First-principles data

Calculations on Mg₂SnGeP₄ (space group I4̄) with HSE06 yield a calculated lowest direct bandgap of 2.27 eV and a calculated band gap with SOC of 2.26 eV.
Calculations on Cs2HgGeTe4 (space group I-42m) with HSE06 yield a calculated lowest direct bandgap of 1.61 eV.
Calculations on Cs3TmS3 (space group C2/m) with HSE06 (remark: 4f levels left out) yield a calculated lowest direct bandgap of 3.47 eV and a calculated band gap with SOC of 3.47 eV.
With HSE06, we obtain for Cd₄BeS₅ (space group I4̄) a calculated lowest direct bandgap of 2.59 eV, a calculated density of 4.53 g/cm^3 and a formation energy with respect to competing phases of 31 meV per atom.
In experiments on CdSiAs2 (I-42d), the band gap is 1.55 eV (chalcopyrite) and the density is 5.12 g/cm³ (chalcopyrite, from lattice constants). With HSE06, we obtain for chalcopyrite CdSiAs2 (space group I-42d) a calculated lowest direct bandgap of 1.43 eV, a calculated density of 5.03 g/cm^3 and a formation energy with respect to competing phases of -42 meV per atom.
As measured, SrTiO3 (Pm-3m) has a smallest direct gap of 3.75 eV (cubic perovskite), a band gap of 3.25 eV (perovskite, indirect) and a density of 5.116 g/cm³ (perovskite, cubic, 298 K, X-ray). Calculations on cubic perovskite SrTiO₃ with r²SCANh yield a calculated lowest direct bandgap of 3.47 eV, a calculated band gap with SOC of 3.09 eV, a calculated density of 5.15 g/cm^3 and a formation energy with respect to competing phases of -48 meV per atom.
Calculations on Y3AlO6 (space group Cmc21) with HSE06 yield a calculated lowest direct bandgap of 6.22 eV.
Calculations on CaSn₄Te₅ (space group I4/mmm) with HSE06 yield a calculated lowest direct bandgap of 0.56 eV, a calculated density of 5.92 g/cm^3 and a formation energy with respect to competing phases of 10 meV per atom.
In experiments on YPO4 (I41/amd), the optical gap is 8.55 eV (powder, 7 K, exciton peak in VUV luminescence excitation spectrum) and the density is 4.307 g/cm³ (xenotime, 298 K). Calculations on xenotime YPO₄ (space group I4₁/amd) with HSE06 yield a calculated lowest direct bandgap of 8.05 eV, a calculated density of 4.25 g/cm^3 and a formation energy with respect to competing phases of -173 meV per atom.
Calculations on HfGeTe₄ (space group Cmc2₁) with HSE06 yield a calculated lowest direct bandgap of 0.92 eV.
When InI2 (Pnna) is measured, the density is 4.71 g/cm³ (298 K). With HSE06+D3, we obtain for InI2 (space group Pnna) a calculated lowest direct bandgap of 2.10 eV, a calculated density of 5.04 g/cm^3 and a formation energy with respect to competing phases of 1 meV per atom.
With HSE06, we obtain for HgNb₂O₆ (space group Pbcn) a calculated lowest direct bandgap of 2.96 eV, a calculated band gap with SOC of 2.93 eV, a calculated density of 7.10 g/cm^3 and a formation energy with respect to competing phases of 56 meV per atom.
Calculations on Al₂SiTe (space group Pna2₁) with HSE06 yield a calculated lowest direct bandgap of 1.62 eV.
With HSE06, we obtain for LiSrYS₃ (space group C2/m) a calculated lowest direct bandgap of 2.79 eV.
With HSE06, we obtain for DySCl (space group P2₁/c) (remark: 4f levels left out) a calculated lowest direct bandgap of 3.77 eV and a calculated band gap with SOC of 3.66 eV.
With HSE06, we obtain for Al₅As₃S₃ (space group Cm) a calculated lowest direct bandgap of 2.54 eV.
With r²SCANh, we obtain for Sc₂MoO₆ (space group P4₂/mnm) a calculated lowest direct bandgap of 2.93 eV, a calculated density of 4.49 g/cm^3 and a formation energy with respect to competing phases of 56 meV per atom.
Calculations on Na2Cu2HfS4 (space group C2/m) with HSE06 yield a calculated lowest direct bandgap of 0.92 eV and a calculated band gap with SOC of 0.92 eV.
Calculations on BiCuTe₂ (space group Pnma) with HSE06 yield a calculated lowest direct bandgap of 1.09 eV.
Calculations on HgTeO₄ (space group C2/c) with HSE06 yield a calculated lowest direct bandgap of 3.53 eV, a calculated density of 6.19 g/cm^3 and a formation energy with respect to competing phases of 9 meV per atom.
With HSE06, we obtain for CaMnSnO₄ (space group Pmc2₁) a calculated lowest direct bandgap of 3.13 eV, a calculated density of 5.40 g/cm^3 and a formation energy with respect to competing phases of 27 meV per atom.
Experimentally, Ca2Sb2O7 (Imma) has a band gap of 3.6 eV (powder). With HSE06, we obtain for weberite Ca₂Sb₂O₇ a calculated lowest direct bandgap of 4.08 eV and a calculated band gap with SOC of 3.79 eV.
With HSE06, we obtain for ZnInAsTe (space group R3m) a calculated lowest direct bandgap of 0.91 eV, a calculated density of 5.52 g/cm^3 and a formation energy with respect to competing phases of 14 meV per atom.
With HSE06, we obtain for AgAlCr₄Se₈ (space group F4̄3m) a calculated lowest direct bandgap of 1.41 eV.